indium(III) nitride; LAK (remark: without LO-TO splitting); highest zone-center phonon frequency: 565 cm-1; vs experiment: InN (F-43m): highest zone-centre phonon 457 cm⁻¹ (film, Raman scattering)
alpha-tungsten monocarbide; PBEsol; density: 15.81 g/cm³; mean distance to the nearest neighbour: 2.191 Å; lattice constant a: 2.898 Å; lattice constant c: 2.828 Å; mean distance from the W site to its 6 nearest neighbours: 2.191 Å; vs experiment: density 15.72 g/cm³ (hexagonal), a = 2.906, c = 2.836 Å (298 K, grains in Co-bonded hard alloy, nitrided, X-ray diffraction)
Pb<sub>3</sub>SnO<sub>4</sub> (Imma); rev-vdW-DF2; theoretical band gap: 0.87 eV
KRbSn<sub>2</sub>O<sub>3</sub> (R-3m), +1.6% biaxial strain in (0001), no Poisson relaxation; LDA (remark: doubtful); static dielectric constant: 13.8
Nb<sub>3</sub>Ir (Pm-3n), biaxially strained by +1.2% in the (001) plane; PET-OMAD-S (machine-learned potential); energy relative to the unstrained cell: 5.734 meV/atom; mean in-plane stress, positive in tension: 4.497 GPa
YScGa<sub>2</sub>O<sub>6</sub> (P-3m1), biaxially strained by +1.5% in the (10-10) plane; r2SCAN; mean electron effective mass: 0.37 m_e
FeNiSbI (P3m1); PBEsol; density of states within about 0.2 eV of the Fermi level: 1.008 states/eV per atom; mean Fermi velocity: 2.275 10⁵ m/s; spin polarisation near the Fermi level: -34.33 %; largest spin moment on one atom: 1.082 μB
BeZn<sub>2</sub>S<sub>2</sub>Se (Imm2); LDA; theoretical band gap: 2.47 eV
Ge<sub>2</sub>Sc<sub>2</sub>STe<sub>4</sub> (Cm); r2SCAN; mean distance from the Sc site to its 6 nearest neighbours: 2.891 Å
CoPtNi<sub>2</sub>Si<sub>4</sub> (P2<sub>1</sub>/m); revTPSS; density of states within about 0.4 eV of the Fermi level: 0.301 states/eV per atom
tetragonal CsPb<sub>2</sub>Cl<sub>5</sub>, P = 3 GPa; SevenNet-0+D3(BJ) (machine-learned potential); volume: 26.6 Å³/atom; vs experiment: CsPb2Cl5 (I4/mcm) at ambient pressure: volume 30.19 Å³/atom (223 K, diffraction)
CdZnSn<sub>2</sub>O<sub>6</sub> (R3), at the lattice parameters of CdZnGe<sub>2</sub>O<sub>6</sub>; HSE06@PBE; theoretical band gap: 3.76 eV